Computed values

## ordered AlAs0.75P0.25 [P-43m], neutral Al vacancy defect (VAl), 32-atom supercell
TPSS results
remark: doubtful: the moment doesn't fit the electron count, so bands are partly filled on this k-mesh
net spin moment of the cell: 1.914 μB
largest spin moment on one atom: 0.219 μB

## silicon carbide [I-4m2], Al atom occupying a Si lattice site (AlSi), (001)-oriented, in-plane biaxial strain of +0.5%, 1 of 16 sites doped
optB88-vdW results
remark: doubtful: it includes the strain energy of another functional's geometry
substitution energy: 1.37 eV

## LaRh2B2C [I4/mmm]
PBEsol results
volume: 12.7 Å³/atom

## ordered Li4Si0.5Ge0.5O4 [Amm2]
rigid-ion Morse (force field) results
shear modulus (Hill average): 42.58 GPa
Young's modulus (Hill average): 113.7 GPa
highest zone-centre vibration of the computed cell: 896.3 cm⁻¹
energy of mixing from Li4GeO4 and Li4SiO4 in the Cmcm structure: 1.786 meV/atom
Poisson's ratio (Hill average): 0.335
longitudinal speed of sound in a polycrystal: 7.891 km/s

## InGa4AlN6 [P3m1], neutral Ga vacancy defect (VGa) (site 2 of 4), pure-element reservoirs, 36-atom supercell
PBE results
formation energy: 6.86 eV

## zinc-blende BP [F-43m], neutral P-on-B antisite, 54-atom cell, P-rich
PBE+D3(BJ) results
remark: doubtful: it includes the strain energy of another functional's geometry
formation energy: 2.37 eV

## (0 1 0) Mg2CdO3 surface [Immm], slab thickness = 6.7 Å
rVV10 results
ionization potential: 5.21 eV

## PdPb2 [I4/mcm]
RPBE results
density of states within about 0.4 eV of the Fermi level: 0.504 states/eV per atom

## lead(II) oxide [P4/nmm]
rVV10 results
volume: 20.8 Å³/atom
measured: volume 19.68 Å³/atom (77 K, diffraction)

## ordered Sn0.25Si1.25Ge0.5C [P3m1]
PET-OMAD-S (machine-learned potential) results
elastic constant C44: 59.74 GPa

## CuPt-ordered Ga2AsSb [R3m], neutral H interstitial, 28-atom cell
PBE+D3(BJ) results
density of states within about 0.4 eV of the Fermi level: 0.114 states/eV per atom

## (1 1 0) Ti2VN3 surface [I4/mmm], slab thickness = 8.3 Å
PBEsol results
work function: 3.14 eV

## IrNi2Au [Pmmm], (110) surface, 6.5 Å film
PBEsol results
remark: doubtful: it includes the strain energy of another functional's geometry
surface energy: 1.94 J/m2

## (1 0 0) silica surface [Pna21], slab thickness = 5.1 Å
HSE06@PBE results
theoretical band gap: 7.47 eV
measured: bulk SiO2 (amorphous, fused silica): band gap 9.0 eV (298 K)

## BaPbSSe [R3m]
rSCAN results
electron effective mass: 0.27 m_e

## (11-20) NaSnP surface [P63mc], slab thickness = 5.9 Å
PBE results
surface energy: 0.48 J/m2